DFT results

Within r2SCAN meta-GGA, BaCaPd4 [F-43m] is found to have a volumetric mass density of 8.26 g/cm^3, a cohesion energy of 4.06 eV/atom and a density of states at the Fermi level of 0.313 per eV per atom.

BaPt2Bi2 [P2_1/m, monoclinic] was studied in r2SCAN+rVV10, from the optical spectrum, where its Drude plasma frequency equals 3.76 eV.

Within linear response in PBEsol, Sc2ReOs3 [P6_3/mmc, hexagonal] is found to have an electron-phonon coupling constant of 1.09.

CeThPt2Sn2 [P-4m2] was studied in HSE06 hybrid DFT, where its calculated band gap equals 0.8 eV.

Ba2TiSnO6 [Fm-3m] was studied in HSE06 hybrid DFT, where its calculated direct gap E_g^dir equals 4.63 eV, its volumetric mass density equals 6.72 g/cm^3 and its energy relative to the most stable decomposition products equals -2 meV per atom.

Within r2SCAN meta-GGA, LaTbC4 [C2/m, monoclinic] is found to have a volumetric mass density of 6.17 g/cm^3, an energy relative to the most stable decomposition products of 31 meV per atom and a density of states at the Fermi level of 0.29 per eV per atom.

Within r2SCAN meta-GGA, LiTi3N4 [Pm-3m, cubic] is found to have a volumetric mass density of 4.72 g/cm^3, a cohesion energy of 6.02 eV/atom and a density of states at the Fermi level of 0.145 per eV per atom.

Yb3SbN [Pm-3m, cubic] was studied in r2SCAN+rVV10, where its total magnetic moment per atom equals 0.0 μB/atom.

N-phase NaNbO3 was studied in r2SCAN meta-GGA, where its volumetric mass density equals 4.55 g/cm^3, its energy relative to the most stable decomposition products equals -51 meV per atom and its cohesion energy equals 5.94 eV/atom. In experiments on NaNbO3 (Pbcm), the density is 4.57 g/cm³ (theoretical (X-ray) density).

Within r2SCAN+rVV10, K3Cu3Bi2 [R-3m, rhombohedral] is found to have an enthalpy of formation of -0.2 eV/atom.

MgPt2Ga [Fm-3m, cubic] was studied in r2SCAN, from the optical spectrum, where its Drude plasma frequency equals 7.91 eV.

Within r2SCAN+D4, averaged at 300 K, HgPtO2 [C2/m, monoclinic] is found to have an average hole effective mass of 1.85 mₑ.

cubic K2Sn2O3 was studied in r2SCAN meta-GGA, where its ε_s equals 9.

HgAl2S4 [I-4, tetragonal] was studied in r2SCAN+rVV10 (remark: without LO-TO splitting), where its highest phonon wavenumber at q = 0 (without LO–TO splitting) equals 460 cm⁻¹.

RhH2 [R-3m, rhombohedral] was studied in r2SCAN meta-GGA, where its total magnetic moment per atom equals 0.0 μB/atom.

Within optB86b-vdW, GeTe [Pmn21] is found to have a volumetric mass density of 6.10 g/cm^3 and an energy relative to the most stable decomposition products of 10 meV per atom. Experimentally, GeTe (R3m) has a density of 6.17 g/cm³ (single crystal, 298 K).

Ga2GeI2 [I-4m2, tetragonal] was studied in HSE06 hybrid DFT, where its calculated direct gap E_g^dir equals 1.66 eV.

SrPt2Si2 [P4/nmm, tetragonal] was studied in r2SCAN meta-GGA, where its spectrally averaged (700–1350 nm) volume-normalised absorption of a small nanosphere in water equals 4.8 μm² per μm³ and its spectrally averaged (400–700 nm) volume-normalised absorption of a small nanosphere in water equals 29.9 μm² per μm³.

Within r2SCAN+U, NiF2 [R-3m, rhombohedral] is found to have a volumetric mass density of 4.58 g/cm^3 and an energy relative to the most stable decomposition products of 94 meV per atom. Experiment gives NiF2 (P42/mnm) a density of 4.72 g/cm³ (pycnometry in benzene).

Within r2SCAN meta-GGA, LaIrGe3 [I4mm, tetragonal] is found to have a total magnetic moment per atom of 0.0 μB/atom.

RuIrSi2 [P2_1, monoclinic] was studied in r2SCAN meta-GGA (remark: the magnetic order is undecided), where its total magnetic moment per atom equals 0.0 μB/atom.

Within isotropic Eliashberg theory in PBEsol, C15 Laves phase BaPd2 [Fd-3m, cubic] is found to have an isotropic Migdal–Eliashberg critical temperature of 0.0 K.

Within r2SCAN+rVV10, RbCaI3 [R-3, rhombohedral] is found to have a total magnetic moment per atom of 0.0 μB/atom.

Within r2SCAN meta-GGA, Y2(CO3)2(SO4) [C2/c, monoclinic] is found to have a volumetric mass density of 3.65 g/cm^3, an energy relative to the most stable decomposition products of 35 meV per atom and a cohesion energy of 6.01 eV/atom.

Mg2CdIn [I4/mmm, tetragonal] was studied in r2SCAN meta-GGA, where its photon-energy span of the hyperbolic band equals 0.00 eV, its chroma equals 2, its lightness L* equals 93, its a* equals -1, its b* component in CIE L*a*b* color space equals -2 and its minimum principal-axis plasma energy ħω_p,min equals 7.51 eV.

SrMgHF3 [Cmc2_1, orthorhombic] was studied in r2SCAN meta-GGA, where its volumetric mass density equals 3.54 g/cm^3, its energy relative to the most stable decomposition products equals 28 meV per atom and its cohesion energy equals 4.54 eV/atom.

Within Boltzmann transport at a constant relaxation time (r2SCAN's bands fitted to HSE06's, with spin-orbit coupling), PbTe [P6_3/mmc, hexagonal] (temperature: 600, bands: hse06, doping: 20) is found to have a CRTA Seebeck coefficient α at an n-type carrier density of 10²⁰ cm⁻³ and 600 K of -118 μV K⁻¹, a conductivity effective mass at an electron concentration of 10²⁰ cm⁻³ and 600 K of 0.19 mₑ, a N_v*K* for electrons (n = 10²⁰ cm⁻³, T = 600 K) of 4.1, a maximum n-type power factor at 600 K (τ = 10 fs) of 21.9 μW/(cm K²), a best-axis power factor S²σ at optimal electron doping at 600 K for a relaxation time of 10 fs of 24.4 μW/(cm K²) and an n-type PF_best/PF_worst at 600 K and the optimal doping for the best axis of 1.2.

Within r2SCAN, from the Fermi surface, Nb4CuGe3 [I4/mcm, tetragonal] is found to have a direction-averaged plasma frequency of 2.71 eV.

Within r2SCAN meta-GGA, ThBiSb [P4/nmm, tetragonal] is found to have a volumetric mass density of 9.99 g/cm^3, an energy relative to the most stable decomposition products of -11 meV per atom, a cohesion energy of 4.42 eV/atom and a density of states at the Fermi level of 0.33 per eV per atom.

γ-TeO2 [P2_12_12_1, orthorhombic] was studied in HSE06 hybrid DFT, where its V/N equals 16 Å^3/atom. Experiment gives TeO2 (P212121) a volume of 15.23 Å³/atom (diffraction).

Within strained cells' stresses (r2SCAN+rVV10), Ga4As3SCl [Pmn21] (temperature: 300, bands: hse06, carriers: electrons, doping: 19) is found to have a P-wave modulus (AMSET input) of 65 GPa.

Within r2SCAN+rVV10, NaI3Br3 [P1, triclinic] is found to have a calculated band gap of 1.2 eV.